Calculated properties

Hf3FePd2Ga3 in P-6 was studied in GGA-PBE, where its V/N equals 16.7 Å³/atom. Within CHGNet 0.3.0+D3(BJ) (machine-learned potential), HfGeTi2O8 in P2 ((001) in-plane biaxial strain of +1.2%) is found to have a V/N of 12.0 Å³/atom. HfO2 in P42/nmc (+2% [001] uniaxial strain) was studied in revTPSS, where its V/N equals 11.2 Å³/atom. Experimentally, unstrained HfO2 (P21/c) has a volume of 11.53 Å³/atom (diffraction). ordered AlP0.5As0.5 in Pm (+0.8% [010] uniaxial strain) was studied in PET-OMat-S+D3(BJ) (machine-learned potential), where its V/N equals 21.5 Å³/atom. TiSiO4 in Pnc2 (-1% biaxial strain in the (001) plane) was studied in GGA-PBE, where its V/N equals 9.0 Å³/atom. Within PBE+U, GaCuSSe in Cc is found to have a V/N of 21.0 Å³/atom. Within GFN1-xTB (tight binding), ordered Ga0.5Al0.5As in Cm (P1 configuration) is found to have a V/N of 22.8 Å³/atom. Within GGA-PBEsol, Ga4PSb3 in Cm is found to have a V/N of 26.3 Å³/atom. Within GGA-PBEsol, ordered Sn0.1Si0.4Ge0.5 in I-4m2 (+1% [110] uniaxial strain) is found to have a V/N of 22.6 Å³/atom. Within MACE-MPA-0 (machine-learned potential), SrFe2ZrO6 in P4/mmm (at 16 GPa) is found to have a V/N of 10.8 Å³/atom. β-quartz GeO2 in P6222 (at 3 GPa) was studied in rigid-ion Morse (force field), where its V/N equals 16.7 Å³/atom. As measured, GeO2 (P42/mnm) at ambient pressure has a volume of 9.20 Å³/atom (diffraction). Nb5CN4 in R-3m was studied in PET-OMAD-S (machine-learned potential), where its V/N equals 10.6 Å³/atom. ordered GaAs0.75Sb0.25 in Cm was studied in MACE-MPA-0 (machine-learned potential), where its V/N equals 25.2 Å³/atom. In2GaN3 in I-4m2 was studied in PET-OMat-S+D3(BJ) (machine-learned potential), where its V/N equals 14.2 Å³/atom. 4H-SnS2 was studied in rev-vdW-DF2, where its V/N equals 23.4 Å³/atom. Within GGA-PBEsol, V2CN in P-3m1 (non-spin-polarized) is found to have a V/N of 8.7 Å³/atom. Within GGA-PBEsol, Li6CuZn in P-6m2 is found to have a V/N of 15.4 Å³/atom. monoclinic Ag2CO3 ((100) in-plane biaxial strain of +1.5%) was studied in GGA-PBEsol, where its V/N equals 12.5 Å³/atom. Experimentally, unstrained Ag2CO3 (P21/m) has a volume of 12.57 Å³/atom (diffraction). Ga2AlN3 in Imm2 ((001) in-plane biaxial strain of +1%) was studied in PET-OMat-S (machine-learned potential), where its V/N equals 11.5 Å³/atom. MoCaPb2O6 in Fm-3m was studied in r²SCAN, where its V/N equals 14.3 Å³/atom. Within GGA-PBE, Pb2CGe in P63mc (+3.6% [1-100] uniaxial strain) is found to have a V/N of 26.3 Å³/atom. Ni2Pd2GeSi3 in Pm ((001) in-plane biaxial strain of +1.5%) was studied in PET-OMat-S (machine-learned potential), where its V/N equals 14.2 Å³/atom. Within r²SCAN, TiGeSi2O8 in P3m1 (pressure: 15 GPa) is found to have a V/N of 17.7 Å³/atom. Within MACE-MPA-0 (machine-learned potential), ZrSiO4 in P-3m1 is found to have a V/N of 23.2 Å³/atom. Experimentally, ZrSiO4 (I41/amd) has a volume of 10.99 Å³/atom (diffraction). In3O4Br in P4/mmm was studied in MACE-MPA-0 (machine-learned potential), where its V/N equals 15.9 Å³/atom. Within revPBE, Al2NP in R3m (+1.5% biaxial strain in the (0001) plane) is found to have a V/N of 15.9 Å³/atom. Within DFT-LDA, AlSc2N3 in P-3m1 is found to have a V/N of 9.9 Å³/atom. GeSb2S4 in R-3m ((0001) in-plane biaxial strain of +1%) was studied in rVV10, where its V/N equals 23.6 Å³/atom. AlBa2PSe6 in P4/mmm was studied in PET-OMat-S (machine-learned potential), where its V/N equals 26.0 Å³/atom. Within PBE+D3(BJ), ReMoW2S8 in P-6m2 ((0001) in-plane biaxial strain of -2%) is found to have a V/N of 16.7 Å³/atom. Within r²SCAN+SOC, zinc blende CdTe in F-43m (+1% [111] uniaxial strain) is found to have a V/N of 35.4 Å³/atom. Experimentally, unstrained CdTe (F-43m) has a volume of 34.01 Å³/atom (diffraction). SnIn6Au2 in P-3m1 ((0001) in-plane biaxial strain of -1.2%) was studied in SevenNet-0 (machine-learned potential), where its V/N equals 26.9 Å³/atom.